At the r²SCAN level, bcc calcium metal shows a volume of 43.3 Å³ per atom. Experiment gives Ca (Fm-3m) a volume of 43.63 Å³/atom (299 K, diffraction). At the r²SCAN level, rhombohedral aluminum trifluoride in R32 shows a density of 3.51 g/cm³, an energy above competing phases of 34 meV/atom and a cohesive energy of 5.39 eV/atom. As measured, AlF3 (R-3c) has a cohesive energy of 5.35 eV per atom (heats of formation). As measured, AlF3 (trigonal, R-3c) has a density of 3.1 g/cm³. According to r²SCAN, monoclinic Li8Bi2O7 in Cm has a density of 4.80 g/cm³, an energy above competing phases of 39 meV/atom and a cohesive energy of 3.96 eV/atom. According to r²SCAN, orthorhombic LiCuFe2S4 in Pmn21 has a volume of 18.8 Å³ per atom. At the r²SCAN level, tetragonal CaGa2Ge2 in I4/mmm shows a formation energy of -0.22 eV per atom. At the r2SCAN+rVV10 level, monoclinic caesium chromium tribromide in C2/c shows a calculated least direct gap of 0.91 eV. At the r2SCAN+rVV10 level, tetragonal Mn2ZnSb2 in P42/nmc shows a calculated band gap of 0.38 eV. At the r²SCAN level, orthorhombic AuPS4 in Ibam shows a net magnetic moment of 0.00 μB per atom. According to HSE06, tetragonal Na2YScO4 in I-4m2 has a calculated band gap of 5.56 eV. According to r2SCAN+rVV10, rhombohedral Cs4CdBi2 in R-3m has a volume of 56.4 Å³ per atom. According to r2SCAN+rVV10, cubic TlTaXeCl6 in F-43m has a density of 4.52 g/cm³, an energy above competing phases of 48 meV/atom and a cohesive energy of 3.45 eV/atom. According to r2SCAN+U, KMnF4 in C2/c (remark: the magnetic order is undecided) has a net magnetic moment of 0.67 μB per atom.